trigonal Cr2Se3 (P-31c)
functional: r2SCAN meta-GGA
remark: metallic, and in good metals electrons carry most of the heat
bulk over shear modulus: 1.47
longitudinal sound speed: 4.63 km/s
transverse sound speed: 2.76 km/s
mean sound speed: 3.06 km/s
Debye temperature: 333 K
minimum lattice thermal conductivity: 0.76 W/(m K)
expt.: Cr2Se3 (R-3): longitudinal speed of sound 4.1 km/s, transverse speed of sound 2.5 km/s (polycrystal, quoted from Zhang et al.)